DFT results

monoclinic Rb3NaAuICl2 (Pm), applied [100]–[010] shear of +1.5%
functional: r2SCAN
remark: without LO-TO splitting
highest phonon wavenumber at q = 0 (without LO–TO splitting): 151 1/cm

tetragonal CsKSe (P4/nmm)
functional: PET-OMAD-S (machine-learned potential)
V/N: 38.3 Å³/atom

4H-zinc(II) sulfide, +1% uniaxial strain parallel to [0001]
functional: HSE06
V/N: 20.2 Å³/atom
observed: unstrained ZnS (4-layer polytype, P63mc): volume 19.81 Å³/atom (diffraction)

cubic TaNiSi (F-43m)
functional: MACE-MPA-0 (machine-learned potential)
Hill shear modulus: 81.82 GPa
E_VRH: 219.8 GPa
C11: 340.6 GPa
C12: 179.5 GPa
C44: 82.71 GPa
polycrystalline Poisson's ratio ν (Hill average): 0.343